Calculated properties

Pd<sub>2</sub>NiTi<sub>3</sub>Ge<sub>3</sub> (Amm2), [100] axis strained uniaxially by +3%
functional: DFT (r2SCAN)
calculated energy gap: 0.0 eV

rock salt tantalum(IV) carbide, [110] axis strained uniaxially by +1.5%
functional: hybrid DFT (HSE06)
calculated energy gap: 0.0 eV

Cd2Zn4S3Se3 (P3m1)
functional: mBJ
calculated energy gap: 2.1 eV

TaZrLaO<sub>6</sub> (P4<sub>2</sub>nm)
functional: ωB97X
calculated energy gap: 10.0 eV

Rh<sub>2</sub>AuTi<sub>3</sub> (P4/mmm)
functional: DFT (r2SCAN)
calculated energy gap: 0.0 eV

Heusler Zn<sub>2</sub>AgAu, with the lattice vectors of ScAgZn<sub>2</sub>
functional: rSCAN
calculated energy gap: 0.0 eV

InPdZr (P6<sub>3</sub>/mmc)
functional: hybrid DFT (HSE06)
calculated energy gap: 0.0 eV

NaLi2BrI2 (I4/mmm), at 1 GPa
functional: hybrid DFT (HSE06)
calculated energy gap: 5.2 eV

MgO2 (Pa-3), -3% biaxial strain in the (001) plane
functional: M11
calculated energy gap: 12.3 eV
experiment: MgO2 (Pa-3): optical gap = 4.41 eV (nanostructure, UV-Vis absorption)

InSn<sub>3</sub>O (Pm-3m), under biaxial strain of -2% in the (001) plane
functional: hybrid DFT (HSE06)
calculated energy gap: 0.0 eV

Sn<sub>2</sub>CdBeSbAs<sub>3</sub> (Cm), under biaxial strain of -2.4% in the (001) plane
functional: HISS
calculated energy gap: 0.4 eV

Li<sub>3</sub>Tl<sub>2</sub>I<sub>5</sub> (C2/m)
functional: revPBE0
calculated energy gap: 4.5 eV